Computed values

W3SeF16 (P-1); r2SCAN+rVV10; energy of formation: -2.7 eV/atom
NaSiBO₄ (#14); r²SCAN; energy of formation: -2.7 eV/atom
Nb₂FeAl₃ (#212); r²SCAN; energy of formation: -0.4 eV/atom
Ge₆Si₆₅Sb₄ (#146); HSE06; energy of formation: 0.0 eV/atom
SrIr₄Al₂Si₂ (#123); PBEsol; energy of formation: -0.9 eV/atom
Ta₃Ir₄Ga (#12); r²SCAN; energy of formation: -0.6 eV/atom
LiSrCaMg₂AlN₄ (#12); r²SCAN; energy of formation: -1.0 eV/atom
Ti₂Au₂C (#164); r²SCAN; energy of formation: -0.6 eV/atom
bct triiron boride; r²SCAN; energy of formation: -0.1 eV/atom
NaSr₂Ni₂Zn (#164); r2SCAN+rVV10; energy of formation: -0.1 eV/atom
Cu₉Al (#57); PBEsol; energy of formation: 0.0 eV/atom
ruthenia (#62); r2SCAN+rVV10; energy of formation: -1.1 eV/atom; vs observed: RuO2 (tetragonal, P42/mnm): formation enthalpy = -305 kJ/mol (298 K)
K2VSbSe2S3 (P21/m); optB86b-vdW; energy of formation: -0.9 eV/atom
Ga₁₁ZrO₁₈ (#8); r²SCAN; energy of formation: -2.2 eV/atom
Mg₁₁Zn₄TiS₁₆ (#42); r²SCAN; energy of formation: -1.4 eV/atom
NiPt (#164); r²SCAN; energy of formation: 0.0 eV/atom; vs observed: NiPt (P4/mmm): formation enthalpy = -19 kJ/mol (298 K, calorimetry)